| Crystal | Space group | System | Method | Remark | Result | experimental value |
|---|---|---|---|---|---|---|
| α-cristobalite silica | - | (001)-oriented surface, film thickness 5.3 Å | HSE06@PBE | - | calculated E_g^dir 5.241 eV | bulk SiO2 (P42/mnm): optical gap 8.75 eV (single crystal, 290 K, optical absorption threshold) |
| MoGeSi | I4mm | (110) surface, 11.5 Å film | PET-OMAD-S (machine-learned potential) | - | surface energy per unit area 1.86 J m⁻² | - |
| SnGeSi6O16 | C2/m, monoclinic | - | SevenNet-0+D3(BJ) (machine-learned potential) | - | formation enthalpy -2.45 eV atom⁻¹ | - |
| Al2TeSe | - | lead at the aluminum position (next to 1 Al and 3 Te) in a sheet, 1 out of 18 | GGA-PBE | - | energy of substitution 1.64 eV | - |
| Hg3ZnMg4Se2Te6 | Cm, monoclinic | - | GGA-PBE | - | calculated band-gap energy 0.62 eV | - |
| GaInN2 | P3m1, trigonal | neutral gallium-on-indium antisite defect, relative to the pure elements, supercell of 36 atoms | GGA-PBEsol | - | energy of formation -1.37 eV | - |
| ZrHf3Se7Te | - | freestanding sheet | GGA-PBEsol | - | cell parameter a 3.726 Å; unit-cell edge length b 12.96 Å; mean nearest-neighbour distance 2.671 Å; geometric thickness (center to center of the outermost atoms) 3.490 Å; Hf–neighbour distance averaged over the 6 closest atoms 2.671 Å | - |
| Ga4AlAs5 | Imm2 | (100) surface, 8.1 Å film | GGA-PBE | - | electron affinity 3.96 eV | - |
| HfZrN2 | P-6m2 | (11-20) surface, 7.9 Å film | GGA-PBE | - | surface energy per unit area 2.45 J m⁻² | - |
| Rh3LiNa2O6 | C2/m, monoclinic | - | r2SCAN meta-GGA | - | calculated band-gap energy 1.74 eV | - |
| W3NbC4 | Pm-3m, cubic | - | DFT-LDA | - | bulk modulus 388 GPa | - |
| In2Sb2Se3Te3 | Cm, monoclinic | freestanding sheet, 2-layer slab | PBE+D3(BJ) | - | cleavage energy 0.42 J m⁻² | - |
| Cd4SeS3 | P-43m, cubic | iron at the cadmium position, 1 out of 16 | GGA-PBEsol | - | total spin moment per cell 4.074 Bohr magnetons; maximum site-projected spin moment 3.144 Bohr magnetons | - |
| GaTaAs | C2, monoclinic | (001)-oriented surface, film thickness 11.3 Å | MACE-MPA-0 (machine-learned potential) | - | surface energy per unit area 1.22 J m⁻² | - |
| SnSrP | - | slab model of the (100) surface, thickness t ≈ 9 Å (ordered-cell indices), Al substitution at the outermost Sn sites | r2SCAN meta-GGA | - | work function φ 3.08 eV | - |
| WTe2 | - | Sc substituting for W in a sheet, 1 in 12 | RPBE | doubtful: it includes the strain energy of another functional's geometry | energy of substitution -0.97 eV | - |